- ordered In0.8Al0.2P [R3m, #160]: evGW@r²SCAN computed band gap 1.87 eV; vs lab value: In0.8Al0.2P (P63mc): band gap 1.8 eV (nanostructure, 300 K, broad cathodoluminescence peak assigned to the shell)